Sr2InSbO6 (P21/c): theory against experiment

Band gap
- calculated, GW (G0W0 from r2SCAN): 4.13 eV
- calculated, DD-r2SCANH with spin-orbit coupling: 4.78 eV
- calculated, GGA-PBE: 1.77 eV
- calculated, HSE06 hybrid DFT: 3.56 eV
- calculated, an optimally tuned hybrid with spin-orbit coupling: 4.31 eV
- calculated, r2SCAN meta-GGA: 2.64 eV
- expt.: 4.2 eV (powder, diffuse reflectance)
- expt.: 4.0 eV (optical gap, roughly, leaving aside a weak absorption at lower energies, at room temperature, by diffuse reflectance, on a powder)